Computed values

| formula | symmetry | case | theory | result | lab value |
|---|---|---|---|---|---|
| LuScO3 | R3m | +3% uniaxial strain along [0001], other dimensions held | PET-OMat-S (machine-learned potential) | lowest optical phonon at the zone centre (negative if imaginary) 109.4 cm⁻¹ | - |
| ordered Cd0.5Hg0.5S | No. 115 | [110], [001] shear strain component = +4.5% | CHGNet 0.3.0+D3(BJ) (machine-learned potential) | lowest optical phonon at the zone centre (negative if imaginary) 27.86 cm⁻¹ | - |
| WS2 | P63/mmc | +2.4% biaxial strain in the (0001) plane | PET-MAD-S 1.6+D3(BJ) (machine-learned potential) | lowest optical phonon at the zone centre (negative if imaginary) 22.46 cm⁻¹ | - |
| O3-type sodium chromium disulfide | - | -1% isotropic strain within the (0001) plane | MACE-MPA-0 (machine-learned potential) | lowest optical phonon at the zone centre (negative if imaginary) 137.9 cm⁻¹ | - |
| WSSe | No. 187 | -1.6% isotropic strain within the (0001) plane | PBE+D3(BJ) | lowest optical phonon at the zone centre (negative if imaginary) 20.25 cm⁻¹ | - |
| WHf3O8 | No. 115 | - | PET-OMat-S (machine-learned potential) | lowest optical phonon at the zone centre (negative if imaginary) 54.10 cm⁻¹ | - |
| InAl2YN4 | No. 65 | - | PET-MAD-S 1.6 (machine-learned potential) | lowest optical phonon at the zone centre (negative if imaginary) -250.2 cm⁻¹ | - |
| BaCuTeF | P4/nmm | - | LDA | lowest optical phonon at the zone centre (negative if imaginary) -35.94 cm⁻¹ | - |
| tetragonal rutile tin dioxide | - | [001], [100] shear strain component = +1.2% | MACE-MPA-0 (machine-learned potential) | lowest optical phonon at the zone centre (negative if imaginary) 112.3 cm⁻¹ | - |
| SnZnPAs | No. 24 | - | PET-MAD-S 1.6 (machine-learned potential) | lowest optical phonon at the zone centre (negative if imaginary) 78.80 cm⁻¹ | - |
| MgSiO3 (magnesium metasilicate) | No. 12 | +2.25% uniaxial deformation along [010] | PBE | lowest optical phonon at the zone centre (negative if imaginary) 148.2 cm⁻¹ | - |
| rutile hafnium oxide | - | +3.6% uniaxial deformation along [100] | PBEsol | lowest optical phonon at the zone centre (negative if imaginary) 97.09 cm⁻¹; mean electronic relative permittivity 4.724 | unstrained HfO2 (phase not stated): electronic permittivity 4 (from refractive index squared) |
| Ir3PtNiSi5 | P4mm | - | PET-OMat-S (machine-learned potential) | lowest optical phonon at the zone centre (negative if imaginary) -48.93 cm⁻¹ | - |
| As2Te3 (arsenic telluride) | No. 12 | +1.6% uniaxial deformation along [100] | r2SCAN+rVV10 | lowest optical phonon at the zone centre (negative if imaginary) 37.83 cm⁻¹ | - |
| Ga4TeSeS2 | No. 156 | -3.6% equibiaxial strain in (0001), other strain components zero | PBE+D3(BJ) | lowest optical phonon at the zone centre (negative if imaginary) 26.28 cm⁻¹ | - |
| TiSi2O6 | C2 | +1.5% biaxial strain in the (001) plane, other dimensions held | rigid-ion Morse (force field) | lowest optical phonon at the zone centre (negative if imaginary) 107.0 cm⁻¹ | - |
| Ni2ScSe3F | No. 187 | - | PET-OMat-S (machine-learned potential) | lowest optical phonon at the zone centre (negative if imaginary) 64.19 cm⁻¹ | - |
| HfZr2SiO8 | I-42m | - | PET-OMat-S (machine-learned potential) | lowest optical phonon at the zone centre (negative if imaginary) 120.8 cm⁻¹ | - |
| HfNiSi | F-43m | at 8 GPa | PBEsol | lowest optical phonon at the zone centre (negative if imaginary) 265.6 cm⁻¹ | - |
| Ag2SrSi2 | No. 139 | +2% isotropic strain within the (001) plane | PBEsol | lowest optical phonon at the zone centre (negative if imaginary) 78.29 cm⁻¹ | - |
| ordered ZnS0.5Se0.5 | No. 156 | -0.5% isotropic strain within the (0001) plane | PBE | lowest optical phonon at the zone centre (negative if imaginary) 60.66 cm⁻¹; mean electronic relative permittivity 6.501; long-wavelength refractive index (mean over directions) 2.550 | - |
| rock-salt lithium chloride | No. 225 | +2% isotropic strain within the (110) plane | PBEsol | lowest optical phonon at the zone centre (negative if imaginary) 164.1 cm⁻¹; mean electronic relative permittivity 3.042; long-wavelength refractive index (mean over directions) 1.744 | unstrained LiCl (Fm-3m): electronic permittivity 2.78, refractive index 1.662 (at 589.3 nm, immersion method) |
| FeMnGe2 | No. 191 | - | PET-OMat-S (machine-learned potential) | lowest optical phonon at the zone centre (negative if imaginary) 95.21 cm⁻¹ | - |
| Ti | P6/mmm | - | PET-OMat-S (machine-learned potential) | lowest optical phonon at the zone centre (negative if imaginary) 102.0 cm⁻¹ | - |
| alpha-gallium oxide | No. 167 | +2.4% equibiaxial strain in (0001), other strain components zero | r2SCAN | lowest optical phonon at the zone centre (negative if imaginary) 141.8 cm⁻¹; mean electronic relative permittivity 4.181; long-wavelength refractive index (mean over directions) 2.045; birefringence (extraordinary less ordinary index) -0.047 | Ga2O3 (R-3c): refractive index 2.01 (film, 269 nm, at 633 nm, spectroscopic ellipsometry); unstrained Ga2O3 (α, corundum, R-3c): electronic permittivity 3.69 |
| AlInSbAs | No. 160 | - | PET-MAD-S 1.6 (machine-learned potential) | lowest optical phonon at the zone centre (negative if imaginary) 49.92 cm⁻¹ | - |
| AlB3N3P | No. 8 | - | PET-OMat-S (machine-learned potential) | lowest optical phonon at the zone centre (negative if imaginary) 150.3 cm⁻¹ | - |
| antifluorite lithium selenide | - | - | PBEsol | lowest optical phonon at the zone centre (negative if imaginary) 288.1 cm⁻¹ | - |
| InScYN3 | No. 107 | +2% isotropic strain within the (100) plane | PBEsol | lowest optical phonon at the zone centre (negative if imaginary) 54.48 cm⁻¹ | - |
| TiSi (titanium monosilicide) | No. 65 | +1.5% isotropic strain within the (001) plane | PBEsol | lowest optical phonon at the zone centre (negative if imaginary) 145.1 cm⁻¹ | - |
| FeSi-type ruthenium monosilicide | - | - | PBE | lowest optical phonon at the zone centre (negative if imaginary) 158.4 cm⁻¹ | - |
| CuTe | - | sheet | PET-OMat-S (machine-learned potential) | lowest optical phonon at the zone centre (negative if imaginary) 62.48 cm⁻¹ | - |